Simulation summary

Stillinger-Weber (force field) predicts that Hg3STe2 (I-4m2, #119) has a volume of 30.6 Å³ per atom. As measured, Ga3Ta (I4/mmm) has a volume of 16.05 Å³/atom (diffraction). PET-OMAD-S (machine-learned potential) gives Ga3Ta (Pm-3m, #221) a volume of 15.7 Å³ per atom.